{"compound": "Th2N2BrCl", "space_group": "P21/m", "system": "-3% biaxial strain in the (001) plane", "method": "DFT-PBEsol", "remark": "doubtful", "harmonic mean of the directional hole effective masses [m_0]": 1.182}
{"compound": "cubic CsPbBr3", "space_group": "Pm-3m", "experiment": "volume = 40.45 Å³/atom (diffraction)", "method": "DFT-PBE", "V/N [Å3/atom]": 44}
{"compound": "NbPBr", "space_group": "P-6m2, no. 187", "system": "(0001) biaxial strain, ε = -1.5%", "method": "PBE+D3(BJ)", "out-of-plane strain normal to (0001) [%]": 0.807}
{"compound": "rhombohedral barium titanium oxide", "system": "under uniaxial strain of -2.4% in the [1-100] direction", "experiment": "unstrained BaTiO3 (rhombohedral, R3m): a = 5.656, c = 6.951 Å (hexagonal axes); unstrained BaTiO3 (tetragonal, P4mm): density = 6.02 g/cm³ (calculated from crystal structure)", "method": "DFT-PBE", "cell parameter a [angstrom]": 5.668, "c [angstrom]": 7.119, "mass per unit volume [g/cm3]": 5.759, "⟨d_NN⟩ [angstrom]": 2.055, "minimum distance from O to its nearest neighbors [angstrom]": 1.851, "longest O–neighbour distance in the first coordination sphere [angstrom]": 1.947}
{"compound": "L10-ordered iron platinum", "system": "(001) biaxial strain, ε = -0.5%", "experiment": "unstrained FePt (P4/mmm): volume = 13.70 Å³/atom (diffraction)", "method": "DFT-PBE", "V/N [Å3/atom]": 14}
{"compound": "cubic lanthanum aluminum oxide", "space_group": "Pm-3m, no. 221", "system": "(111) biaxial strain, ε = +2.4%", "experiment": "unstrained LaAlO3 (Pm-3m): volume = 11.11 Å³/atom (diffraction)", "method": "MACE-MPA-0 (machine-learned potential)", "V/N [Å3/atom]": 11}
{"compound": "Ca4Bi2O", "space_group": "I4/mmm, no. 139", "method": "DFT-PBE", "theoretical direct band gap [eV]": 1.106}
{"compound": "ordered RuGe0.25Si0.75", "space_group": "R3, no. 146", "method": "DFT-PBE", "remark": "doubtful: the gap is so narrow that the bands may be inverted", "harmonic mean of the directional hole effective masses [m_0]": 1.679}